Computed values

compound  symmetry  system  functional  volume [Å³ per atom]  lab value
AlCr  Fd-3m  -  SevenNet-0 (machine-learned potential)  13.4  -
ZnMg3O4  Pmmm  +2% biaxial strain in the (100) plane  rSCAN  9.6  -
MgSiO3  P2_1/c  +1% biaxial strain in the (100) plane  r2SCAN  10.6  unstrained MgSiO3 (Pbca): volume 10.41 Å³/atom (diffraction)
Mg3Pd4Al2  P-3m1  -  PET-MAD-S 1.6 (machine-learned potential)  15.4  -
Au3CuNi2Pt6Ir4  P1  at 1.5 GPa  r2SCAN  14.6  -
AgCuCdSiS4  I-4  -  r2SCAN  20.6  -
Cu4Ag2Ni  R3m  -  EAM (force field)  13.6  -
MnRh  Pm-3m  -  PBEsol  13.5  volume 14.10 Å³/atom (diffraction)
InAgAu2Co  P3m1  -  MACE-MPA-0 (machine-learned potential)  19.2  -
WVSiC3  P3m1  -  r2SCAN  11.5  -
ZrKTe2  R3m  -  HSE06  31.2  -
CrIr3  Pm-3m  -  PBEsol  13.5  -
VCsBr6  F-43m  -  PBEsol  35.0  -
AuPd  R-3m  -  r2SCAN  16.2  -
V2MgO6  C2/m  -  PET-MAD-S 1.6 (machine-learned potential)  13.2  volume 11.28 Å³/atom (diffraction)
FeSi2  C2/m  -  TM  11.8  FeSi2 (P4/mmm): volume 12.47 Å³/atom (diffraction)